Within r2SCAN, Au2 Bi1 In2 Sb1 (#115) (+2% biaxial strain in the (001) plane) is found to have a lattice constant a of 4.874 Å, a lattice constant c of 6.613 Å, a density of 10.09 g/cm³, a mean distance to the nearest neighbour of 2.919 Å, a shortest distance from Sb to its first shell of neighbours of 3.034 Å and a longest distance from Sb to its first shell of neighbours of 3.447 Å.
Al1 Na1 S2 (#166) was studied in r2SCAN, where its lattice constant a equals 3.549 Å, its lattice constant c equals 19.56 Å, its density equals 2.664 g/cm³ and its mean distance to the nearest neighbour equals 2.533 Å.
cubic antiperovskite Ca3GeO (Pm-3m) was studied in HSE06, where its lattice constant a equals 4.717 Å, its density equals 3.305 g/cm³, its mean distance to the nearest neighbour equals 2.554 Å and its mean distance from Ge to its 12 nearest neighbours equals 3.335 Å. When it is measured, a = 4.728 Å (diffraction).
BiSbOS2 (P4/nmm) (+1.5% biaxial strain in the (001) plane) was studied in r2SCAN+D3(BJ), where its lattice constant a equals 3.949 Å, its lattice constant c equals 13.56 Å, its density equals 6.455 g/cm³, its mean distance to the nearest neighbour equals 2.452 Å, its shortest distance from O to its first shell of neighbours equals 2.338 Å and its longest distance from O to its first shell of neighbours equals 2.338 Å.
Ge3Si2 (R-3m) (+3% biaxial strain in the (0001) plane) was studied in r2SCAN, where its lattice constant a equals 4.059 Å, its lattice constant c equals 47.78 Å, its density equals 4.005 g/cm³, its mean distance to the nearest neighbour equals 2.418 Å, its shortest distance from Ge to its first shell of neighbours equals 2.401 Å and its longest distance from Ge to its first shell of neighbours equals 2.478 Å.
Within HSE06+D3, AgNCO (Cmcm) (remark: doubtful: two programs disagree under rVV10) is found to have a lattice constant a of 4.019 Å. As measured, AgNCO (Cmcm) has a = 3.88, b = 10.752, c = 5.804 Å (crystal structure redetermination, on the paper's own axes).
Within r2SCAN, Fr2WOCl5 (I4mm) is found to have a lattice constant a of 7.246 Å, a lattice constant c of 10.78 Å, a density of 4.830 g/cm³ and a mean distance to the nearest neighbour of 2.537 Å.
ZrWCoSi2 (I-4m2) (+3% biaxial strain in the (110) plane) was studied in r2SCAN, where its lattice constant a equals 3.766 Å, its lattice constant c equals 11.20 Å, its density equals 8.166 g/cm³, its mean distance to the nearest neighbour equals 2.515 Å, its shortest distance from Zr to its first shell of neighbours equals 2.859 Å and its longest distance from Zr to its first shell of neighbours equals 2.974 Å.